Computed values

We ran r²SCAN on S3 Se1 Zn4 (#6) and found that its calculated direct band gap is 2.395 eV.
When Co2AgPd (P2/m) (no spin) is calculated with GGA-PBE, the average volume per atom is 14 Å3/atom.
We ran MACE-MPA-0 (machine-learned potential) on Ba1 Hf2 O6 Sr1 (#121) and found that its lowest zone-center optical phonon frequency (negative if imaginary) is -39.75 cm^-1.
When Ge1 Sn1 (#186) is calculated with r²SCAN, the calculated band-gap energy is 0.0 eV.
When a free-standing 2D crystal of Ni3 Te8 V1 is calculated with LDA (remark: not the ground state), the DOS within ~0.2 eV of E<sub>F</sub> is 0.687 states/eV per atom, the spin polarisation in the vicinity of the Fermi level is 4.65 % and the largest single-site spin moment (m<sub>max</sub>) is 0.467 Bohr magnetons.
Measurements on O2 Si1 (P6222) find a refractive index of 1.54 (high (β) quartz, at 589 nm, mean index, high-temperature form) and a size of the birefringence of 0.0066 (β-quartz, at 589 nm). Measurements on O2 Si1 (amorphous) find an electronic permittivity of 2.25. We ran GGA-PBEsol on O2 Si1 (#180) and found that its lowest zone-center optical phonon frequency (negative if imaginary) is -64.29 cm^-1, its relative permittivity ε<sub>r</sub> (electronic contribution, averaged over directions) is 2.382, its static refractive index n(0) averaged over directions is 1.543 and its optical anisotropy Δn (n<sub>e</sub> − n<sub>o</sub>) is 0.006.
As measured, unstrained GaN (P63mc) has a volume of 11.52 Å³/atom (diffraction). We ran r²SCAN on wurtzite GaN (#186) (under uniaxial strain of -0.5% in the [0001] direction) and found that its average volume per atom is 11 Å3/atom.
In experiments on As1 Nb1 (I41md), the volume is 17.39 Å³/atom (diffraction). When As1 Nb1 (#109) is calculated with CHGNet 0.3.0 (machine-learned potential), the average volume per atom is 18 Å3/atom.
When C2 Ge1 Ti1 (#186) is calculated with GGA-PBEsol (remark: doubtful), the conduction-band effective mass is 0.45 m0.
We ran GGA-PBEsol on Zr4CoAg (I422) and found that its formation energy from the elements is -0.1 eV/atom.
When Cr1 Mo2 Sc1 (#10) is calculated with SevenNet-0 (machine-learned potential), the lowest zone-center optical phonon frequency (negative if imaginary) is 94.09 cm^-1.
When C2 In1 Nb1 (#186) (biaxially strained by -3% in the (0001) plane) is calculated with GGA-PBEsol (remark: doubtful), the conduction-band effective mass is 0.37 m0.
We ran GGA-PBE on Ni3 Pd1 Si2 (#164) (pressurized to 3 GPa) and found that its average volume per atom is 12 Å3/atom.
When orthorhombic PtSi (Pnma) is calculated with GGA-PBEsol (remark: without LO-TO splitting), the highest phonon wavenumber at q = 0 (without LO–TO splitting) is 405 cm^-1.
We ran GGA-PBEsol on Nd2 O7 V2 (#227) (+3% (001) biaxial strain, out-of-plane dimension fixed) (remark: doubtful) and found that its E(ε) − E(0) is 27.75 meV per atom.
We ran GFN1-xTB (tight binding) on C3 Si5 (#6) and found that its average volume per atom is 14 Å3/atom.
We ran EAM (force field) on TiTa3Co8 (P3m1) and found that its average volume per atom is 13 Å3/atom.
When As1 Te1 (#225) (+1% (001) biaxial strain, out-of-plane dimension fixed) is calculated with GGA-PBE, the DOS within ~0.2 eV of E<sub>F</sub> is 0.534 states/eV per atom and the average Fermi velocity is 14.82 10⁵ m/s.
When Ti1 W1 (#221) (under uniaxial strain of -2.4% in the [111] direction) is calculated with SevenNet-0 (machine-learned potential), the average volume per atom is 16 Å3/atom.
As measured, LaTe (Fm-3m) has a = 6.429 Å (NaCl type) and a density of 6.68 g/cm³ (cubic, theoretical density). We ran r²SCAN on rock-salt LaTe (Fm-3m) and found that its lattice parameter along the a axis is 6.491 Å, its D<sub>calc</sub> is 6.471 g/cm³, its nearest-neighbor distance averaged over all atoms is 3.246 Å, its minimum distance from Te to its nearest neighbors is 3.246 Å and its longest Te–X distance (X = first-shell neighbor) is 3.246 Å.
When Cr1 S2 (#227) is calculated with LDA, the average volume per atom is 16 Å3/atom.
When Cd3 Se4 Zn1 (#8) is calculated with GLLB-SC, the hole conductivity effective mass (directional harmonic mean) is 0.293 m0.
When Mn1 Ni1 Pt1 Ru1 (#47) is calculated with vdW-DF-cx, the magnetization M is 0.7 μB per atom.
We ran WC on Fe1 Pd2 Pt3 (#47) (remark: doubtful: it includes the strain energy of another functional's geometry) and found that its formation energy from the elements is -0.1 eV/atom.
When As1 Bi1 Ga2 (#115) (pressurized to 0.5 GPa) is calculated with LDA, the DOS within ~0.2 eV of E<sub>F</sub> is 0.399 states/eV per atom and the average Fermi velocity is 10.43 10⁵ m/s.
We ran r²SCAN on B3 Co1 Ni2 (#63) and found that its DOS within ~0.4 eV of E<sub>F</sub> is 0.372 states/eV per atom and its energy relative to the ordered Amm2 structure is 0.775 meV per atom.
When Hf1 Pt1 S4 (#10) (biaxially strained by -1.2% in the (100) plane) is calculated with PBE+D3(BJ), the E(ε) − E(0) is 2.803 meV per atom and the average in-plane stress (σ<sub>xx</sub> + σ<sub>yy</sub>)/2 (tensile > 0) is -1.842 GPa.
When Ni3 O6 Sn1 (#146) is calculated with PBE+U, the lattice parameter along the a axis is 5.138 Å and the unit-cell parameter c is 13.82 Å.
We ran r2SCAN+D3(BJ) on InGa2AlSb4 (R3m) and found that its calculated direct band gap is 0.348 eV.
We ran SevenNet-l3i5+D3(BJ) (machine-learned potential) on Al1 N6 Sc5 (#10) and found that its bulk modulus K is 216 GPa.
When Nb7MoN8 (Pmm2) (+1.6% biaxial strain in the (010) plane) is calculated with MACE-MPA-0 (machine-learned potential), the average volume per atom is 11 Å3/atom.
Measurements on Ru1 Si1 (phase not stated) find a formation enthalpy of -67 kJ/mol, or -0.347 eV/atom (298 K). We ran MACE-MPA-0 (machine-learned potential) on Ru1 Si1 (#225) and found that its formation energy from the elements is 0.0 eV/atom.